First-principles data

DFT (PBEsol) gives trigonal Cr₃NiSb₄ (space group #164) a magnetic moment of 1.03 μB/atom.
DFT (PBEsol) gives monoclinic Fe₂CoCu (space group #10) (+3.6% (001) biaxial strain, out-of-plane dimension fixed) a magnetic moment of 1.75 μB/atom.
mBJ gives monoclinic MnSbSe₂I (space group #12) (collinear AFM, moments changing sign from one (001) plane to the next) a magnetic moment of 0.00 μB/atom.
vdW-DF-C09 predicts that tetragonal Ca₂Fe₂OS₂F₂ (space group #139) has a magnetic moment of 0.71 μB/atom.
PW91 predicts that trigonal ScMn₂Sb₂ (space group #164) (ε_biax = +2.4% in the (0001) plane) has a magnetic moment of 0.00 μB/atom.
DFT (PBEsol) gives trigonal Cu₂CdSnO₄ (space group #164) (remark: doubtful) a magnetic moment of 0.08 μB/atom.
DFT (PBE) gives tetragonal BaCo₄In₂Ge₄ (space group #121) a magnetic moment of 0.00 μB/atom.
rVV10 predicts that rhombohedral CrCl3 (space group R-3) (-2.25% uniaxial strain along [11-20]) has a magnetic moment of 0.75 μB/atom. In experiments on unstrained CrCl3 (rhombohedral low-temperature phase, R-3), the saturation moment per atom is 0.75 μB (in a saturating field, 2 K, magnetization).
DFT (r2SCAN) gives double perovskite Ba2MnMoO6 (space group Fm-3m) a magnetic moment of 0.00 μB/atom.
DFT (r2SCAN) gives hexagonal CoZn (space group #187) (+2.25% (0001) biaxial strain, out-of-plane dimension fixed) a magnetic moment of 0.86 μB/atom.
LAK predicts that LiMnO2 (space group Pmmn) (+0.5% biaxial strain in the (010) plane) has a magnetic moment of 0.00 μB/atom.
DFT-LDA gives trigonal Hf₂ZrVS₈ (space group #164) a magnetic moment of 0.09 μB/atom.